DFT results

With HSE06+D3, we obtain for CdIn4As4Se (R3m) a calculated band gap of 0.58 eV.
With DFT (PBEsol), we obtain for Ti3NbAl2C2 (P3m1) a bulk modulus of 157 GPa.
With r²SCAN+rVV10, we obtain for the (100) surface of Ag3TaSe2S2 (C2) a semilocal electron affinity of 4.85 eV and a semilocal ionisation energy of 6.01 eV.
Calculations on Cd4TeSe3 (I-42m) with HSE06 hybrid DFT yield a calculated least direct gap of 1.47 eV.
With r²SCAN+U, we obtain for Ce1 Mn1 O6 Te1 (P-31c, trigonal) a bulk modulus of 152 GPa.
With HSE06+D3, we obtain for Bi2 Sn3 Te6 (R-3m, rhombohedral) an energy of formation of -0.29 eV per atom.
With r²SCAN+rVV10, we obtain for ordered CdTe0.5S0.5 (R3m, rhombohedral) a net moment of 0.00 μB per atom.
Experiment gives La1 Te2 (P4/nmm) a volume of 31.74 Å³/atom (diffraction). Calculations on La1 Te2 (Pma2, orthorhombic) with r²SCAN+rVV10 yield a volume of 32.0 Å³ per atom.
Calculations on La4 O19 Re6 (I23, cubic) with r2SCAN meta-GGA yield a shear modulus of 66 GPa and a Young's modulus of 171 GPa.
Calculations on Rh7 W1 (Cmmm, orthorhombic) with r2SCAN meta-GGA yield an energy of formation of -0.17 eV per atom.
Calculations on the (10-11) surface of Ba2Mg17 (R-3m) with r²SCAN+rVV10 yield a surface energy of 0.75 J/m².
Calculations on Cu1 La3 Ni3 (Cmcm, orthorhombic) with r2SCAN meta-GGA yield a mean energy of a set of vacancies of 0.99 eV.
Calculations on C4 O3 Zr8 (R-3m, rhombohedral) with r2SCAN meta-GGA yield a shear modulus of 118 GPa and a Young's modulus of 294 GPa.
Calculations on LiSrBi (Pnma) with r2SCAN meta-GGA yield an electronic permittivity by r2SCAN of 9.95.
With r²SCAN+rVV10, we obtain for ordered ZnSn0.5Ge0.5As2 (I-4, tetragonal) an elongation of the equilibrium shape of 1.041, a flatness of the equilibrium shape of 1, a share of the equilibrium shape on its main form of face of 30 %, a mean surface energy of the equilibrium shape of 0.86 J/m², a formation energy of a 5 nm particle of -0.069 eV per atom and a sphericity of the equilibrium shape of 0.97.
Calculations on the (101) surface of SmPd2Ga (Pnma) with the study of a molecule's splitting in DFT (r²SCAN, on a path from the gas that only a learned potential relaxed) (remark: on (101)) yield a barrier to splitting gaseous H2S in r2SCAN of 0.00 eV.
Calculations on the (111) surface of Ba3 Sn5 (Cmcm, orthorhombic) with RPBE yield an adsorption energy of OH by RPBE of -1.42 eV, an adsorption energy of OOH by RPBE of 1.75 eV and an adsorption energy of OH less that of OOH by RPBE of -3.178 eV.
Calculations on the (10-11) surface of Hf2AuAl3 (R-3m) with r2SCAN meta-GGA yield an adsorption energy of F by r2SCAN of -2.504 eV.
As measured, InSe (P63/mmc) has a band gap of 1.34 eV (12 K, photoluminescence), a band gap of 1.34 eV (as the energy of the lowest free exciton, at 17 K, by optical absorption, on a single crystal) and a density of 5.55 g/cm³ (hexagonal). Calculations on beta-InSe (P63/mmc, hexagonal) with HSE06+D3 yield a calculated least direct gap of 1.21 eV, a calculated band gap with spin-orbit coupling of 1.18 eV, a density of 5.69 g/cm³ and an energy above competing phases of 9 meV/atom.
Calculations on ordered Ba0.875Sr0.125WO4 (I-4, tetragonal) with B3LYP yield a net moment of 0.00 μB per atom.
Calculations on the (20-21) surface of Ag1 O2 Y1 (P63/mmc, hexagonal) with r2SCAN meta-GGA (remark: may be polar) yield a surface energy of 1.04 J/m².
With r2SCAN meta-GGA, we obtain for the (10-12) surface of LaZnGa (P63/mmc) a work function of 3.00 eV.
Calculations on La2 Pt3 Si1 (Pmm2, orthorhombic) with r2SCAN meta-GGA yield a net moment of 0.00 μB per atom.
With r2SCAN meta-GGA, we obtain for Al7 O72 Sc1 V24 (P-1, triclinic) a net moment of 0.00 μB per atom.